At the r²SCAN level, the (100) surface of BaSi (Cmcm) (9.9 Å film) shows a work function of 2.8 eV.
At the r²SCAN level, the point defect In_{Ge} (4-fold site) in Ge3Si3N8 (Imm2, No. 44) (substituted fraction x = 1/6) shows a cell parameter a of 5.665 Å, a unit cell dimension b of 5.731 Å, a length of lattice vector c of 8.099 Å, an average distance from the impurity site to the 4 nearest atoms of 2.036 Å and a per-atom volume change ΔV/V0 of 3.681 %.
According to GGA-PBEsol, the point defect Al_{Sn} in MoSnSi (P3212, No. 153) (Al doping level: 16.7%) has a computed energy gap between occupied and unoccupied states of 0.000 eV.
At the r²SCAN level, a (110) slab of MgZn4O5 (I4/mmm, No. 139) (t_film = 4.3 Å) shows an IP of 5.1 eV.
At the GGA-PBEsol level, titanium orthosilicate (TiSiO4) (Pmc21, No. 26) shows a Voigt–Reuss–Hill shear modulus of 22.90 GPa, an E_VRH of 45.74 GPa, a ν (Hill average) of -0.001, a polycrystalline longitudinal sound velocity of 4.702 km/s and a vt (polycrystal) of 3.327 km/s.
According to LDA+U, spinel MnRh2O4 has a maximum site-projected spin moment of 4.532 μ_B.
At the r²SCAN level, a (111) film of dirubidium sulfide (Rb2S) (around 9 Å in thickness) shows an IP of 3.0 eV.
In experiments on GaAlO3 (alloy, R-3c), the band gap is 6.45 eV (film, XPS energy-loss onset). At the PBE+D3(BJ) level, a (11-20) slab of GaAlO3 (R3c, No. 161) (t_film = 4.9 Å) shows a computed band gap Eg of 2.1 eV.
According to r²SCAN, Ni2FePt (P4/mmm, No. 123) has a magnetic moment per atom of 1.3 μB/atom.
According to rev-vdW-DF2, MnPtS4 (P2/m, No. 10) has an atomic volume of 18 Å³/atom.
According to MACE-MPA-0 (machine-learned potential), the point defect Te_{i}⁰ in manganese monotelluride (MnTe) (P-3m1, No. 164) (Mn-rich case, periodic cell with 36 atoms) has a formation energy E_f of 2.7 eV.
At the GGA-PBEsol level, a (010) slab of ReSb4 (P-1, No. 2) (t_film = 12.9 Å) shows a work function of 4.5 eV.
At the GGA-PBE level, HfNb2C3 (C2/m) shows a cell parameter a of 10.65 Å, a unit cell dimension b of 3.202 Å, a length of lattice vector c of 9.076 Å, a density of 9.514 g/cm^3, an average nearest-neighbor distance ⟨dNN⟩ of 2.246 Å and an angle β between the conventional lattice vectors a and c of 115.4 °.
At the rev-vdW-DF2 level, a sheet of pyrochroite H2MnO2 (3-layer slab) (remark: not the ground state) shows an IP of 2.1 eV.
At the PBE0 level, a sheet of Pt3S2Se4 (C2/m) (1 layer) shows a computed band gap Eg of 2.8 eV.
According to GGA-PBEsol, a (001) slab of manganese disulphide (MnS2) (Fd-3m, No. 227) (t_film = 7.0 Å) has a magnetic moment per atom of 0.9 μB/atom.
At the r²SCAN level, a (110) slab of TiMoN (I41md, No. 109) (t_film = 4.4 Å) shows a work function of 3.6 eV.
At the LDA level, a (110) slab of elemental iron (Fe) (Fm-3m, No. 225) (t_film = 10.8 Å) (remark: doubtful) shows a near-Fermi-level density of states (DOS, window half-width ≈ 0.2 eV) of 1.821 states/eV per atom.
At the GGA-PBE level, HgZnS2 (P3m1, No. 156) shows a cell parameter a of 4.027 Å and a length of lattice vector c of 20.01 Å.
According to GGA-PBEsol, Hf substituting for La in rhombohedral LaAlO3 (R-3c) (1 in 8) has a cell parameter a of 5.332 Å, a length of lattice vector c of 13.06 Å, an average distance from the impurity site to the 12 nearest atoms of 2.605 Å and a per-atom volume change ΔV/V0 of -0.671 %.
At the MACE-MPA-0 (machine-learned potential) level, TiNiAl2 (I4/mmm, No. 139) shows an atomic volume of 14 Å³/atom.
At the r2SCAN+D3(BJ) level, a sheet of Ga2TeSe (R3m, No. 160) (2-layer slab) shows an average nearest-neighbor distance ⟨dNN⟩ of 2.497 Å, a vertical height h between the lowest and highest atoms of 13.11 Å and an average spacing between neighboring layers of 8.275 Å.
According to GGA-PBEsol, Sn substituting for Sb in Al2PSb (P-4m2) (1 in 8) (remark: doubtful) has a net spin magnetization integrated over the cell of 0.000 μ_B and a maximum site-projected spin moment of 0.000 μ_B.
According to GGA-PBE, a (11-20) slab of CsNaCl2 (R-3m, No. 166) (t_film = 11.1 Å) has an IP of 5.6 eV.
According to r²SCAN, the point defect C_{N}⁰ in HfWCN (P3m1, No. 156) (36-atom host supercell) has a mean outward relaxation of the nearest neighbours around the defect of -0.004 Å and a maximum host-atom displacement of 0.012 Å.
At the GGA-PBEsol level, a (110) slab of CsCl-type LiPd (Pm-3m, No. 221) (t_film = 6.2 Å) shows a surface energy per unit area of 1.2 J/m².
Experiment gives SrF2 (Fm-3m) an ionisation energy of 10.96 eV (printed as work function, Fermi energy plus half the gap). At the GGA-PBEsol level, a (111) slab of strontiofluorite (strontium difluoride) (t_film = 13.3 Å) shows an IP of 7.7 eV.
According to optB86b-vdW, hexagonal molybdenum monophosphide has a near-Fermi-level density of states (DOS, window half-width ≈ 0.2 eV) of 0.405 states/eV per atom and an average vF of 5.998 10⁵ m/s.
According to r²SCAN, Bi4O4TeSe (Cmmm, No. 65) has an atomic volume of 20 Å³/atom.
In the lab, NaBr (Fm-3m) shows a Poisson's ratio of 0.264 (NaCl structure, polycrystal, 298 K, Voigt-Reuss-Hill average of single-crystal constants, from single-crystal elastic constants), a longitudinal speed of sound of 3.33 km/s (298 K), a transverse speed of sound of 1.885 km/s (298 K) and a Debye temperature of 225 K (rocksalt, calorimetric, low-temperature limit). At the r²SCAN level, rock-salt NaBr (Fm-3m) shows a ν (Hill average) of 0.248, a polycrystalline longitudinal sound velocity of 3.548 km/s, a vt (polycrystal) of 2.054 km/s and a Debye temperature from elastic constants of 228.0 K.
When bulk NaF (Fm-3m) is measured, the band gap is 11.5 eV. At the WC level, a (001) slab of rock-salt sodium fluoride (t_film = 11.4 Å) shows a computed Eg^dir of 6.018 eV.
At the GGA-PBEsol level, the point defect V_{Ti}⁰ in ZrTiSi4 (Amm2, No. 38) (30-atom host supercell) shows a mean outward relaxation of the nearest neighbours around the defect of -0.091 Å and a maximum host-atom displacement of 0.154 Å.